Calculated properties

With DFT-HSE06, we obtain for AlCrP2O2N4 [P21/m] a calculated minimum direct band gap of 4.15 eV.
Calculations on PbZrO3 [Amm2] with r²SCANh yield a calculated minimum direct band gap of 4.01 eV, a calculated band gap with SOC of 3.45 eV, a crystallographic density D_x of 7.89 g/cm^3 and an E_compound − E_competing phases of 47 meV atom⁻¹. As measured, PbZrO3 (Pbam) has a density of 8.3 g/cm³.
With DFT-r2SCAN, we obtain for LiGaO2 [Cm] a calculated minimum direct band gap of 2.24 eV. When LiGaO2 (orthorhombic, Pna21) is measured, the band gap is 5.6 eV.
With DFT-HSE06, we obtain for HfSi2O6 [C2] a calculated minimum direct band gap of 7.13 eV and a calculated band gap with SOC of 6.88 eV.
Calculations on In4S3 [Pnma] with DFT-HSE06 yield a calculated minimum direct band gap of 1.92 eV.
Calculations on TlInSe2 [R-3m] with HSE06+D3 yield a calculated minimum direct band gap of 1.13 eV, a crystallographic density D_x of 7.70 g/cm^3 and an E_compound − E_competing phases of 15 meV atom⁻¹. Measurements on TlInSe2 (TlSe type, I4/mcm) find a smallest direct gap of 1.36 eV (single crystal, forbidden direct transition fit, optical absorption). Measurements on TlInSe2 (tetragonal, I4/mcm) find a density of 7.18 g/cm³ (single crystal, 293 K).
With DFT-HSE06, we obtain for Ba3SrGa3Al3O12Te [R3] a calculated minimum direct band gap of 3.29 eV and a calculated band gap with SOC of 3.09 eV.
Calculations on Ga3AlO6 [Cm] with DFT-HSE06 yield a calculated minimum direct band gap of 4.65 eV. Experimentally, Al0.5Ga1.5O3 (alloy, monoclinic beta, C2/m) has a band gap of 5.15 eV (film, XPS energy loss onset).
Calculations on MgInGaSnN4 [Pc] with r²SCANh yield a calculated minimum direct band gap of 1.95 eV, a calculated band gap with SOC of 1.95 eV, a crystallographic density D_x of 5.90 g/cm^3 and an E_compound − E_competing phases of 11 meV atom⁻¹.
Calculations on Bi5Pd2Ge3Sb5O30 [P312] with DFT-HSE06 yield a calculated minimum direct band gap of 2.49 eV.
With DFT-HSE06, we obtain for GaO [P42/m] a calculated minimum direct band gap of 3.79 eV.
Calculations on orthorhombic Y2TiO5 with DFT-HSE06 yield a calculated minimum direct band gap of 5.33 eV and a calculated band gap with SOC of 5.20 eV.
With DFT-HSE06, we obtain for Ba6Sr3Pb3Cu6Sn6Sb2S32 [R3] a calculated minimum direct band gap of 2.23 eV, a crystallographic density D_x of 4.51 g/cm^3 and an E_compound − E_competing phases of 16 meV atom⁻¹.
Calculations on BiNbO4 [C2/c] with DFT-HSE06 yield a calculated minimum direct band gap of 3.81 eV and a calculated band gap with SOC of 3.42 eV. Measurements on BiNbO4 (P-1) find a band gap of 3.36 eV (powder, diffuse reflectance). Measurements on BiNbO4 (phase not stated) find a band gap of 2.6 eV.
Calculations on Si11As4 [C2/m] with DFT-HSE06 yield a calculated minimum direct band gap of 0.97 eV.
With r²SCAN+rVV10, we obtain for ZnNb4S8 [F-43m] a calculated minimum direct band gap of 0.18 eV and a calculated band gap with SOC of 0.18 eV.
Calculations on ZnBe4Te5 [I-4] with DFT-HSE06 yield a calculated minimum direct band gap of 3.29 eV.
Calculations on CaBiGaTiO6 [Pc] with r²SCANh yield a calculated minimum direct band gap of 3.77 eV, a calculated band gap with SOC of 3.26 eV, a crystallographic density D_x of 6.79 g/cm^3 and an E_compound − E_competing phases of 47 meV atom⁻¹.
With DFT-HSE06, we obtain for Dy2Se3 [Pnma] (remark: 4f levels left out) a calculated minimum direct band gap of 0.99 eV.
Calculations on MgZnAsI [R-3m] with DFT-HSE06 yield a calculated minimum direct band gap of 1.81 eV.
Calculations on HfW3O8 [P3m1] with DFT-HSE06 yield a calculated minimum direct band gap of 2.12 eV and a calculated band gap with SOC of 1.94 eV.
Calculations on WMo3Se2S6 [R3m] with HSE06+D3 yield a calculated minimum direct band gap of 1.23 eV, a calculated band gap with SOC of 0.97 eV, a crystallographic density D_x of 6.62 g/cm^3 and an E_compound − E_competing phases of 27 meV atom⁻¹.
With DFT-HSE06, we obtain for chalcopyrite CdSiAs2 [I-42d] a calculated minimum direct band gap of 1.51 eV. Experimentally, it has a band gap of 1.6 eV.
Calculations on Mg6SeS5 [C2/m] with DFT-HSE06 yield a calculated minimum direct band gap of 3.62 eV and a calculated band gap with SOC of 3.47 eV.